Cs₂KAlAs₂ (Immm, orthorhombic) by HSE06 => calculated energy band gap 1.12 eV
Cu3AsS4 (I-42m) by HSE06 => calculated energy band gap 0.74 eV [experiment: band gap = 1.2 eV]
RbScO₂ (P6₃/mmc, hexagonal) by G0W0 with spin-orbit coupling => calculated energy band gap 5.89 eV
AsI2F3 (I-4) by r2SCAN+D4 => calculated energy band gap 1.44 eV
LuO₂H (P6₃/mmc, hexagonal) by PBE => calculated energy band gap 3.95 eV
RbNaSn₂O₃ (R32, rhombohedral) by r2SCAN => calculated energy band gap 1.90 eV
KYPtSn (F4̄3m, cubic) by r2SCAN => calculated energy band gap 0.19 eV
Li₂SrSb₂ (I4/mmm, tetragonal) by PBE => calculated energy band gap 0.00 eV
BaMnCoP₂ (P4/nmm, tetragonal) by r2SCAN => calculated energy band gap 0.00 eV
Cs₃Sb₇ (Cm, monoclinic) by HSEsol => calculated energy band gap 1.68 eV
half-Heusler YNiBi (F-43m) by HSE06 => calculated energy band gap 0.31 eV
Rb₅S₂Cl (Pnma, orthorhombic) by HSE06 => calculated energy band gap 2.47 eV
KNaAu2O4 (C2/m) by r2SCAN+rVV10 => calculated energy band gap 1.65 eV
Pt₄S₃Br₂ (I4̄m2, tetragonal) by HSE06+D3 => calculated energy band gap 1.95 eV
MnVSiO₅ (Cc, monoclinic) by r2SCAN+U => calculated energy band gap 1.05 eV
ordered Mg₀.₅Zn₀.₅O (Cm, monoclinic) by HSE06 => calculated energy band gap 3.83 eV [experiment: Mg0.5Zn0.5O (alloy, P63mc): band gap = 4.5 eV (film)]